Simulation summary

Compound & Space group & System & Theory & Remark & Result & expt. \\
\hline
trigonal Na2CuCl3 & P-3m1 & - & PET-OMat-S (machine-learned potential) & without LO-TO splitting & ω_max(Γ) 241 cm⁻¹ & - \\
monoclinic HfVNb2N4 & P2/m & -1.6% biaxial strain in the (100) plane & PET-OMAD-S (machine-learned potential) & - & energy difference ΔE with respect to the unstrained lattice 6.613 meV atom⁻¹; avg. in-plane stress (+ = tension) -6.122 GPa & - \\
tetragonal TaCuCo2 & P4/mmm & - & WC & doubtful: it includes the strain energy of another functional's geometry & formation enthalpy -0.2 eV/atom & - \\
Ca2FeO3Cl & - & two-dimensional crystal & PW91 & - & vacuum work function 4.7 eV & - \\
orthorhombic Hf2MoRu3Si3 & Amm2 & - & DFT (PBEsol) & - & formation enthalpy -0.8 eV/atom & - \\
tetragonal CaTiB4C4 & P4/m & - & PET-OMat-S (machine-learned potential) & without LO-TO splitting & ω_max(Γ) 1370 cm⁻¹ & - \\
CsCl-type CoAl & - & on the lattice of CoFe & DFT (LDA) & - & density of states within about 0.2 eV of the Fermi energy 0.482 states/eV per atom; average Fermi velocity 3.227 10⁵ m/s; maximum local spin moment 0.000 Bohr magnetons & - \\
SnSi7 & P-43m & +0.5% biaxial strain in the (001) plane & AM05 & doubtful: the gap is so narrow that the bands may be crossed or inverted & calculated minimum direct energy gap 0.081 eV & - \\
monoclinic GeBiSbTe4 & P2 & -2.4% biaxial strain in the (001) plane & SevenNet-l3i5 (machine-learned potential) & - & energy difference ΔE with respect to the unstrained lattice 4.166 meV atom⁻¹; avg. in-plane stress (+ = tension) -0.846 GPa & - \\
2H-WSe2 & - & +4.5% biaxial strain in the (0001) plane, other dimensions held & PBE+D3(BJ) & without LO-TO splitting & ω_max(Γ) 290 cm⁻¹ & unstrained WSe2 (P63/mmc): highest zone-centre phonon 310 cm⁻¹ (resonant Raman scattering) \\
monoclinic NaLi3H8N4 & C2 & - & DFT (PBEsol) & - & a-axis lattice constant 7.320 Å; unit-cell parameter b 10.43 Å; cell parameter along the c axis 4.888 Å; D_calc 1.268 g/cm³; average nearest-neighbor distance 1.310 Å; conventional-cell β 130.8 degrees & - \\
Hf2GeSiO8 & I-4 & -1.5% uniaxial strain along [100] & MACE-MPA-0 (machine-learned potential) & - & average volume per atom 10 Å^3/atom & - \\
Nb2W2MoS10 & - & two-dimensional crystal & optB88-vdW & - & calculated bandgap 0.0 eV & - \\
hexagonal W3MoS8 & P-6m2 & +1.2% uniaxial strain along [0001] & GFN1-xTB (tight binding) & - & energy difference ΔE with respect to the unstrained lattice 0.606 meV atom⁻¹; uniaxial tensile stress (negative in compression) 0.891 GPa & - \\
rhombohedral H2ZrTeO6 & R-3 & at 8 GPa & DFT (r2SCAN) & - & relative volume variation -3.300 % & - \\
cubic AcH2 & Fm-3m & -2.25% uniaxial strain along [111] & WC & - & density of states within about 0.2 eV of the Fermi energy 0.307 states/eV per atom; average Fermi velocity 5.611 10⁵ m/s & - \\